Calculated properties

With r2SCAN+SOC, we obtain for Ti3HfCN3 [P4/mmm] (+3% uniaxial strain along [110]) a theoretical bandgap energy of 0.00 eV. Calculations on HgCdSeTe [P-4m2] with MN12-L yield a theoretical bandgap energy of 0.00 eV. With HSE12, we obtain for La4CoBi2 [Cmmm] a theoretical bandgap energy of 0.00 eV. In the lab, LuAgMo2O8 (scheelite-type, I41/a) shows a band gap of 3.08 eV. With N12-SX, we obtain for LuAgMo2O8 [P-3m1] a theoretical bandgap energy of 4.83 eV. With GGA-PBEsol, we obtain for PbZn3Se3Te [Pmm2] a theoretical bandgap energy of 0.98 eV. With r2SCAN meta-GGA, we obtain for TiWRu3Co2Ni [I212121] a theoretical bandgap energy of 0.00 eV. Calculations on C9H5F3MoO3 [P1] (at 4 GPa) with DD-r2SCANH yield a theoretical bandgap energy of 5.65 eV. With HSE06 hybrid DFT, we obtain for SrHOF [P6_3mc] (+3% shear strain between [1-100] and [11-20]) a theoretical bandgap energy of 6.45 eV. Calculations on Ba2V2O5 [P4/mmm] with AM05+SOC yield a theoretical bandgap energy of 0.00 eV. Calculations on BaBiPO6 [P312] with HSE06 hybrid DFT yield a theoretical bandgap energy of 3.11 eV. Calculations on Sc2Al3BN6 [R3] (on the lattice of Ga2Al3BN6) with HSE06 hybrid DFT yield a theoretical bandgap energy of 4.68 eV. With BEEF-vdW, we obtain for ScCoF6 [R-3] (on the lattice of TlCoF6) a theoretical bandgap energy of 0.00 eV. When unstrained MnO2 (P42/mnm) is measured, the band gap is 0.26 eV (powder). Calculations on β-MnO2 [P42/mnm] (+1.5% biaxial strain in the (001) plane) with HSE06 hybrid DFT yield a theoretical bandgap energy of 1.64 eV. Calculations on Lu5Se4S [I4/mmm] (-1% biaxial strain in the (001) plane) with HSE06 hybrid DFT yield a theoretical bandgap energy of 0.00 eV. With WC, we obtain for LaTlSeTe [R3m] a theoretical bandgap energy of 1.39 eV. Calculations on Rh2CoPtAl4 [R-3m] (+1% biaxial strain in the (0001) plane) with HSE06 hybrid DFT yield a theoretical bandgap energy of 0.00 eV.